Computed values

DFT-r2SCAN predicts that AgAu3Al4 (I4mm) has a cell volume per atom of 16.6 Å³ per atom.
DFT-r2SCAN predicts that Mg3Pd2AuGa3 (#189) has a cell volume per atom of 16.8 Å³ per atom.
HISS gives LuTiGe (#129) a cell volume per atom of 19.9 Å³ per atom.
vdW-DF3-opt2 gives Al4NAs2P (#82) a cell volume per atom of 18.6 Å³ per atom.
DFT-r2SCAN predicts that Ta4Nb3 (#139) has a cell volume per atom of 18.0 Å³ per atom.
SevenNet-l3i5 (machine-learned potential) gives CdMgAsO4F (#15) a cell volume per atom of 12.6 Å³ per atom.
DFT-HSE06 gives Ge5SSeTe3 (#8) ((001)-plane biaxial strain: -2%) a cell volume per atom of 24.9 Å³ per atom.
PET-OMAD-S (machine-learned potential) gives Co3NiSi8 (#221) ((110)-plane biaxial strain: +4.5%) a cell volume per atom of 13.1 Å³ per atom.
SevenNet-0 (machine-learned potential) predicts that CuAg2C3N3SeS2 (#8) has a cell volume per atom of 22.1 Å³ per atom.
PET-OMAD-S (machine-learned potential) predicts that CaLaCdCu (#216) has a cell volume per atom of 25.3 Å³ per atom.
TM predicts that ScCuPb (F-43m) has a cell volume per atom of 20.4 Å³ per atom.
DFT-r2SCAN gives Ru6GeSi2 (#189) a cell volume per atom of 13.7 Å³ per atom.
HSE12s predicts that RuWO4 (I41md) has a cell volume per atom of 10.7 Å³ per atom.
DFT-PBEsol gives ZrNbCN (P4/mmm) a cell volume per atom of 11.4 Å³ per atom.
DFT-HSE06 gives HfNi2Cu3 (#65) a cell volume per atom of 13.2 Å³ per atom.
SevenNet-l3i5 (machine-learned potential) gives LaHf2Zn (#123) a cell volume per atom of 23.5 Å³ per atom.
PET-OMat-S (machine-learned potential) predicts that MgSe2 (Pnnm) has a cell volume per atom of 23.7 Å³ per atom.
rMS-RPBEl gives In2B2PSb3 (#156) a cell volume per atom of 24.0 Å³ per atom.
DFT-PBEsol predicts that LiNO2 (#44) has a cell volume per atom of 10.1 Å³ per atom.
DFT-PBEsol predicts that Sr6Ag3AlSn2 (C2) (-1% uniaxial strain along [001]) has a cell volume per atom of 31.7 Å³ per atom.
SevenNet-0 (machine-learned potential) gives ordered Mg1.75Zn0.25Si (#215) a cell volume per atom of 20.9 Å³ per atom.
DFT-r2SCAN gives La2S3 (C2/m) a cell volume per atom of 31.8 Å³ per atom. As measured, La2S3 (Pnma) has a volume of 25.78 Å³/atom (diffraction).
AM05 gives ZnBiO2I (#107) a cell volume per atom of 20.3 Å³ per atom.
DFT-r2SCAN gives LaTeO3F (#2) (+1% [100] uniaxial strain) a cell volume per atom of 19.7 Å³ per atom.
DFT-HSE06 gives K2AuBr2Cl2 (Cmmm) (-1% biaxial strain in the (001) plane) a cell volume per atom of 32.4 Å³ per atom.
DFT-r2SCAN gives ordered In0.4Al0.6As (#119) a cell volume per atom of 24.9 Å³ per atom.
DFT-r2SCAN gives KNaAu2Te2 (#164) a cell volume per atom of 28.8 Å³ per atom.
PET-OMAD-S (machine-learned potential) predicts that Ca3SnTe4 (#121) has a cell volume per atom of 43.4 Å³ per atom.
r²SCAN+SOC gives ordered Rb0.5Li0.5Br (#71) (-0.75% [100] uniaxial strain) a cell volume per atom of 31.4 Å³ per atom. As measured, unstrained Rb0.5Li0.5Br (Cmcm) has a volume of 31.56 Å³/atom (diffraction).
DFT-PBEsol gives NaRhS2 (#166) a cell volume per atom of 20.9 Å³ per atom.
PET-MAD-S 1.6 (machine-learned potential) gives ScZrN (#187) ((11-20)-plane biaxial strain: -1.5%) a cell volume per atom of 15.4 Å³ per atom.
MACE-MPA-0 (machine-learned potential) gives Al6WO12 (#148) (pressurized to 2 GPa) a cell volume per atom of 9.3 Å³ per atom.